Q: What does HSE06@PBE give for the Ga₂AlSb₃(010) surface (space group #44) (t_film = 19.5 Å)?
A: The E_vac − E_CBM is 3.81 eV.

Task: estimate the PBE0 result for ordered ZnS₀.₂₅Se₀.₂₅Te₀.₅ (space group #156).
Answer: calculated widest DOS gap near the Fermi level EF 2.018 eV and calculated energy gap between occupied and unoccupied states 2.018 eV

Task: estimate the DFT (PBEsol) result for the Hf₅Zr(11-20) surface (space group #187) (t_film = 4.7 Å).
Answer: avg. NN distance rNN 2.949 Å, film thickness measured between the outermost atomic centers 3.010 Å and minimum nearest-neighbour distance 2.925 Å

Q: What does DFT (PBEsol) give for the (110) surface of RuCoAl2 (space group P4/mmm) (6.2 Å film)?
A: The avg. NN distance rNN is 2.474 Å, the film thickness measured between the outermost atomic centers is 4.155 Å and the minimum nearest-neighbour distance is 2.401 Å.

Task: estimate the hybrid DFT (HSE06) result for a titanium substitutional on indium in ordered Sc₀.₅In₀.₅N (space group #166) (biaxially strained by +1.6% in the (0001) plane ({111} in cubic notation), 7.69% replaced by titanium) (remark: doubtful).
Answer: calculated widest DOS gap near the Fermi level EF 1.271 eV

Task: estimate the PET-OMat-S (machine-learned potential) result for Cu₂NI (space group #5).
Answer: formation energy per atom 0.33 eV/atom

Task: estimate the DFT (PBE) result for a phosphorus substitutional on sulfur (6-fold site) in CsFeS₂ (space group #44) (1 out of 16).
Answer: total magnetic moment per cell 1 Bohr magnetons and largest atomic spin magnetic moment 2.691 Bohr magnetons

Task: estimate the DFT-LDA result for a neutral P interstitial in GaAl2PAs2 (space group P3m1) (24-atom cell) (remark: doubtful: the moment doesn't fit the electron count, so bands are partly filled on this k-mesh).
Answer: total magnetic moment per cell 0.551 Bohr magnetons and largest atomic spin magnetic moment 0.168 Bohr magnetons

Task: estimate the MACE-MPA-0 (machine-learned potential) result for the (100) surface of ZrO2 (space group P42/nmc) (21.7 Å film).
Answer: surface energy per unit area 0.77 J/m²
In experiments on ZrO2 (tetragonal, P42/nmc), the mean surface energy is 0.9 J/m² (nanostructure, surface enthalpy, nanocrystalline samples, area from XRD crystallite size, oxide melt solution calorimetry).

Task: estimate the PET-OMat-S (machine-learned potential) result for orthorhombic PtSi (space group #62).
Answer: formation energy per atom -0.67 eV/atom
When it is measured, the formation enthalpy is -0.62 eV/atom (298.15 K).

Task: estimate the DFT (PBE) result for a gallium substitutional on germanium in ordered Ge₀.₅Si₀.₅S₂ (space group #82) (1 out of 5) (remark: doubtful: the moment doesn't fit the electron count, so bands are partly filled on this k-mesh).
Answer: total magnetic moment per cell 0.658 Bohr magnetons and largest atomic spin magnetic moment 0.048 Bohr magnetons

Task: estimate the DFT (PBE) result for the MnP-type RhGe(100) surface (t_film = 11.3 Å) (remark: doubtful: it includes the strain energy of another functional's geometry).
Answer: surface energy per unit area 1.94 J/m²